orthorhombic Cu<sub>2</sub>ZnGeTe<sub>4</sub> (space group No. 42)
functional: SevenNet-l3i5 (machine-learned potential)
energy relative to the I-4 ordering: -1.018 meV/atom

tetragonal SnBi<sub>2</sub>Se<sub>2</sub>Te<sub>2</sub> (space group No. 119)
functional: PET-OMat-S (machine-learned potential)
E<sub>form</sub>: -0.18 eV per atom

Cs2FeBrF6 (space group I4/mmm), -1.2% uniaxial strain along [110]
functional: LDA+U
maximum site-projected spin moment: 4.150 Bohr magnetons
E<sub>strained</sub> − E<sub>unstrained</sub>: 0.546 meV/atom
uniaxial stress σ (positive in tension): -0.791 GPa

cubic V<sub>6</sub>SnSb (space group No. 200)
functional: SevenNet-0 (machine-learned potential)
lowest optical phonon frequency at Γ (imaginary shown as negative): 91.41 cm⁻¹

monoclinic Ni<sub>3</sub>AgSn<sub>2</sub>Sb (space group No. 8)
functional: HSE06
remark: without LO-TO splitting
ω<sub>max</sub>(Γ): 257 cm⁻¹

rhombohedral CdRhBr<sub>6</sub> (space group No. 148)
functional: MS0
remark: doubtful: it includes the strain energy of another functional's geometry
E<sub>form</sub>: -0.53 eV per atom

CeNi (space group Cmcm)
functional: WC
DOS within ~0.2 eV of E<sub>F</sub>: 2.497 states/eV per atom
Fermi-surface average of v<sub>F</sub>: 1.410 10⁵ m/s

Sc4Te3Se (space group Cmmm)
functional: r²SCAN
DOS within ~0.4 eV of E<sub>F</sub>: 0.611 states/eV per atom

orthorhombic Ag<sub>2</sub>O (space group No. 74)
functional: GAM
remark: doubtful: it relaxed to a cell whose proportions differ from the given one's by over 8%
calculated smallest direct gap: 0.973 eV
experiment: Ag2O (Pn-3m): band gap 1.2 eV (300 K)

monoclinic Cd<sub>2</sub>Ge<sub>3</sub>O<sub>8</sub> (space group No. 12), uniaxial strain ε = -2.4% along [100]
functional: HSE06
calculated bandgap energy: 3.61 eV

TiIrSi (space group Pnma)
functional: r²SCAN+SOC
volume: 14.4 Å³ per atom

cubic CaTiO3 (space group Pm-3m)
functional: LDA+U
volume: 11.1 Å³ per atom
experiment: CaTiO3 (Pnma): volume 11.17 Å³/atom (diffraction)

hexagonal TiPd<sub>7</sub> (space group No. 187)
functional: PBEsol
volume: 14.6 Å³ per atom

LuZrBi (space group P4/nmm)
functional: r²SCAN
DOS within ~0.2 eV of E<sub>F</sub>: 0.764 states/eV per atom
Voigt–Reuss–Hill shear modulus: 35.16 GPa
Young's modulus (Voigt–Reuss–Hill average): 92.18 GPa
single-crystal elastic constant C11: 103.7 GPa
single-crystal elastic constant C12: 67.79 GPa
single-crystal elastic constant C13: 59.86 GPa

monoclinic C<sub>13</sub>H<sub>10</sub>N<sub>4</sub>Se<sub>5</sub> (space group No. 5)
functional: r²SCAN+D3(BJ)-ATM
E<sub>form</sub>: 0.13 eV per atom

trigonal GeSiC (space group No. 164), -3.6% biaxial (0001) strain at constant perpendicular cell length
functional: r²SCAN+rVV10
calculated bandgap energy: 0.00 eV

rhombohedral CTe<sub>2</sub> (space group No. 167), at a pressure of 1 GPa
functional: PET-OMAD-S+D3(BJ) (machine-learned potential)
volume: 21.9 Å³ per atom

orthorhombic Pb<sub>3</sub>SnSe<sub>3</sub>Te (space group No. 38)
functional: N12
E<sub>form</sub>: -0.40 eV per atom

tetragonal Cu<sub>2</sub>RhCo<sub>4</sub>Ni (space group No. 123), lattice fixed to that of Ir<sub>2</sub>RhCo<sub>4</sub>Ni
functional: PBEsol
avg. NN distance r<sub>NN</sub>: 2.513 Å
average of the 12 shortest interatomic distances from the Cu site: 2.545 Å

tetragonal Ti<sub>3</sub>Ag<sub>2</sub>Al (space group No. 123)
functional: r²SCAN
E<sub>form</sub>: -0.09 eV per atom

CaAuGe2 (space group Cmcm)
functional: r²SCAN
crystal density: 7.414 g/cm^3
avg. NN distance r<sub>NN</sub>: 2.706 Å
cell parameter a: 4.425 Å
b lattice parameter: 18.97 Å
length of lattice vector c: 4.080 Å
average of the 14 shortest interatomic distances from the Ca site: 3.357 Å

tetragonal V<sub>5</sub>RhAl<sub>2</sub> (space group No. 115)
functional: PBEsol
E<sub>form</sub>: -0.34 eV per atom

trigonal Ta<sub>2</sub>WVTe<sub>8</sub> (space group No. 156), (0001) biaxial strain, ε = +1.6%
functional: GAM
remark: doubtful
DOS within ~0.4 eV of E<sub>F</sub>: 0.522 states/eV per atom

InSO₃H (space group P1̄)
functional: DD-r²SCANH
onset of the high-absorption region (α ≥ 10/μm): 5.836 eV
optical reflectance for 589 nm light: 8.505 %
589 nm refractive index: 1.823
extinction coefficient κ (λ = 589 nm): 0.000
193 nm refractive index: 2.171
extinction coefficient κ (λ = 193 nm): 0.383